According to GFN1-xTB (tight binding), In2GaAlN4 [P21] has a volume of 14.8 Å³/atom.
At the GLLB-SC level, rhombohedral TiSiC2 [No. 160] (+1.6% uniaxial deformation along [11-20]) (remark: doubtful) shows a mean electron effective mass of 0.90 m_e.
As measured, unstrained ZnGa2Se4 (defect chalcopyrite, I-4) has a band gap of 2.2 eV (298 K, approximate). According to GLLB-SC, defect chalcopyrite zinc gallium selenide ((001) biaxial strain, ε∥ = +3%, ε⊥ = 0) has a calculated band gap of 2.18 eV.
At the PBE level, hexagonal V2CO [No. 187] shows a volume of 9.0 Å³/atom.
According to PBE, monoclinic HfNb5N6 [No. 12] (+1.5% uniaxial deformation along [100]) has a volume of 11.1 Å³/atom.
According to PBE+U, KNi2O3 [C2/m] has a volume of 15.7 Å³/atom.
At the MACE-MPA-0 (machine-learned potential) level, orthorhombic ordered Sn0.25Ge0.25Si0.5O2 [No. 47] shows a shear modulus (Hill average) of 139.1 GPa and a Young's modulus (Hill average) of 346.9 GPa.
At the MACE-MPA-0 (machine-learned potential) level, cubic AgCuPtSn [No. 216] shows a volume of 16.9 Å³/atom.
At the r2SCAN level, Cu2FeSSe2 [P3m1] (remark: doubtful: it includes the strain energy of another functional's geometry) shows a formation energy of -0.15 eV/atom.
According to PBEsol, orthorhombic ordered AgCl0.6I0.4 [No. 71] ((001) biaxial strain, ε∥ = +3%, ε⊥ = 0) has a mean electron effective mass of 0.20 m_e.
At the LDA level, tetragonal Hf2Nb2CrN5 [No. 139] (+1.2% (001) biaxial strain) shows a net magnetic moment of 0.19 μB/atom.
At the PBE+D3(BJ) level, VPtSSe3 [P3m1] (+1.6% biaxial strain in the (0001) plane) shows a density of states within about 0.2 eV of the Fermi level of 0.412 states/eV per atom, a spin polarisation near the Fermi level of 77.45 %, a largest spin moment on one atom of 1.329 μB, an energy relative to the unstrained cell of 4.330 meV/atom and a mean in-plane stress, positive in tension of 2.343 GPa.
At the MACE-MPA-0 (machine-learned potential) level, CoNiSi4 [R-3m] shows a volume of 13.1 Å³/atom.
At the PET-OMAD-S (machine-learned potential) level, monoclinic MgCd2Se3 [No. 4] shows a volume of 27.5 Å³/atom.
According to r2SCAN+rVV10, a two-dimensional (2D) nanosheet of SnSb2S2Te2 (in-plane strain: -1%, biaxial) has a calculated smallest direct gap of 0.563 eV.
At the PBE level, rhombohedral CrFe3O6 [No. 146] shows a density of states within about 0.2 eV of the Fermi level of 0.609 states/eV per atom, a spin polarisation near the Fermi level of -7.04 % and a largest spin moment on one atom of 3.666 μB.
According to PBE, LiSbSe2 [I41/amd] has a formation energy of -0.67 eV/atom.
At the r2SCAN level, tetragonal LaTaO4 (lanthanum tantalate) [No. 115] shows a hole mass (harmonic mean over directions) of 4.707 m_e.
In experiments on SiC (24-layer polytype, R3m), the volume is 10.37 Å³/atom (diffraction). According to GFN1-xTB (tight binding), 4H-silicon carbide (initially P63mc, polymorph 1) has a volume of 11.3 Å³/atom.
According to PBEsol+D3, Cd6S5Se [P3m1] (remark: doubtful: it includes the strain energy of another functional's geometry) has a formation energy of -0.65 eV/atom.
According to vdW-DF-C09, orthorhombic Mg2ZnO3 [No. 47] has a volume of 9.6 Å³/atom.
At the LDA level, trigonal AlBN2 [No. 164] shows a volume of 11.8 Å³/atom.
At the PBEsol level, tetragonal FeCo2PtAl8 [No. 123] (4 GPa) shows a volume of 14.9 Å³/atom.
According to PBEsol, cubic VFe2Hf [No. 225] has a volume of 13.1 Å³/atom.